Computed values

1. Ge1 O2 Sn1 (P4/nmm): hybrid DFT (HSE06) computed largest energy gap near the Fermi level 1.533 eV, computed energy gap between occupied and unoccupied states 1.533 eV
2. Ge2SSe (Pmn21), under +2.4% of biaxial strain in the (010) plane (on the ordered crystal's own axes): HSE06@PBE computed largest energy gap near the Fermi level 1.637 eV, computed energy gap between occupied and unoccupied states 1.637 eV; vs experimental value: unstrained Ge2SSe (alloy, Pnma): band gap = 1.38 eV (polarised absorption and photoreflectance)
3. Cd2 Se1 Te1 (R3m), neutral Cd-on-Te antisite (Cd<sub>Te</sub>) (site 2 of 2), supercell size: 32 atoms: DFT-PBEsol computed largest energy gap near the Fermi level 0.272 eV
4. WMoSe2Te2 (P3m1): vdW-DF2 computed largest energy gap near the Fermi level 0.526 eV, computed energy gap between occupied and unoccupied states 0.526 eV
5. Ge1 N8 Si5 (Pm), In-for-Si substitution (In<sub>Si</sub>) (site 1 of 5), 1 out of 10: hybrid DFT (HSE06) computed largest energy gap near the Fermi level 4.366 eV, computed energy gap between occupied and unoccupied states 0.000 eV, net spin magnetisation per cell 1 μB, max. atomic spin moment m<sub>s</sub> 0.288 μB
6. Ge3Si3N8 (C2): PBE0@PBE computed largest energy gap near the Fermi level 5.224 eV, computed energy gap between occupied and unoccupied states 5.224 eV
7. beta-tin nitride, C-for-N substitution (C<sub>N</sub>) (site 2 of 2), 1 out of 16: HSE06@PBE computed largest energy gap near the Fermi level 1.358 eV, computed energy gap between occupied and unoccupied states 1.358 eV, net spin magnetisation per cell 1 μB, max. atomic spin moment m<sub>s</sub> 0.244 μB; vs experimental value: undoped Sn3N4 (γ, spinel, Fd-3m): band gap = 1.55 eV
8. clausthalite (lead selenide): hybrid DFT (HSE06) computed largest energy gap near the Fermi level 0.939 eV, computed energy gap between occupied and unoccupied states 0.939 eV; vs experimental value: band gap = 0.27 eV (cubic, 300 K)
9. Ge1 O4 Si1 (P-42<sub>1</sub>m), neutral missing O atom (v<sub>O</sub>) (next to 2 Ge and 1 Si), supercell size: 24 atoms: DFT (r2SCAN) computed largest energy gap near the Fermi level 3.285 eV, computed energy gap between occupied and unoccupied states 3.285 eV
10. Ge2 Hf1 N4 (Cc), O-for-N substitution (O<sub>N</sub>) (site 4 of 4), 1 out of 16: DFT-PBEsol computed largest energy gap near the Fermi level 0.851 eV, computed energy gap between occupied and unoccupied states 0.000 eV
11. potassium tetrafluoroaurate (I4/mcm): HSE06@PBE computed largest energy gap near the Fermi level 4.445 eV, computed energy gap between occupied and unoccupied states 4.445 eV
12. Mg3CdZn2O6 (Cm), neutral Mg-on-Zn antisite (site 2 of 2), 36-atom cell: HSE06@PBE computed largest energy gap near the Fermi level 3.035 eV, computed energy gap between occupied and unoccupied states 3.035 eV
13. aluminum oxide (R-3), neutral missing O atom (v<sub>O</sub>), supercell size: 40 atoms: HSE06@PBE computed largest energy gap near the Fermi level 5.029 eV, computed energy gap between occupied and unoccupied states 5.029 eV; vs experimental value: undoped Al2O3 (α, R-3c): band gap = 8.7 eV (single crystal)
14. Ag3 Cs1 S2 (C2/m), Cl-for-S substitution (Cl<sub>S</sub>) (site 1 of 2), 1 out of 12: DFT-PBEsol (remark: doubtful) computed largest energy gap near the Fermi level 0.210 eV
15. Be3 Cd3 S5 Se1 (P3m1), neutral missing S atom (v<sub>S</sub>) (site 3 of 5), supercell size: 36 atoms: WC computed largest energy gap near the Fermi level 0.612 eV, computed energy gap between occupied and unoccupied states 0.345 eV
16. 3R-copper scandium oxide: PBE+U computed largest energy gap near the Fermi level 2.571 eV, computed energy gap between occupied and unoccupied states 2.571 eV; vs experimental value: optical gap = 3.88 eV (3-layer polytype, powder, UV-vis absorption spectra)